{"compound": "Al2CTe", "space_group": "R3m", "system": "+1.5% shear, axes [1-100] and [0001]", "method": "PBEsol", "lowest optical phonon at the zone centre (negative if imaginary) [cm⁻¹]": 107.3}
{"compound": "Mo2SSe3", "system": "2D sheet", "method": "r²SCAN", "remark": "doubtful", "ionization potential [eV]": 5.5}
{"compound": "YInN2", "space_group": "R-3m", "system": "at a pressure of 4.5 GPa", "method": "GW (G0W0 from PBE)", "calculated band gap [eV]": 2.6}
{"compound": "ScPb2BiO6", "space_group": "Amm2", "method": "r²SCAN", "volume [Å³ per atom]": 15}
{"compound": "B20 CoSi", "space_group": "P213", "method": "GFN1-xTB (tight binding)", "shear modulus (Hill average) [GPa]": 74.44, "Young's modulus (Hill average) [GPa]": 198.1, "elastic constant C11 [GPa]": 316.8, "elastic constant C12 [GPa]": 134.0, "elastic constant C44 [GPa]": 64.88, "expt.": "C11 345.3 GPa (single crystal, 300 K), C12 133.2 GPa (single crystal, 6.5 K, sound velocities), C44 115.9 GPa (single crystal, 300 K)"}
{"compound": "YMn3Nb3Ge6", "space_group": "P6mm", "method": "MACE-MPA-0 (machine-learned potential)", "lowest optical phonon at the zone centre (negative if imaginary) [cm⁻¹]": 55.10}
{"compound": "tetragonal YOCl", "method": "r²SCAN", "remark": "without LO-TO splitting", "highest zone-center phonon frequency [cm⁻¹]": 524}
{"compound": "SiC", "space_group": "P3m1", "system": "at 1.5 GPa", "method": "HSE06@PBE", "calculated smallest direct gap [eV]": 3.923, "expt.": "SiC (3C, F-43m) at ambient pressure: smallest direct gap 5.8 eV (X5v-X1c critical point transition, assigned with band calculation, reflectivity)"}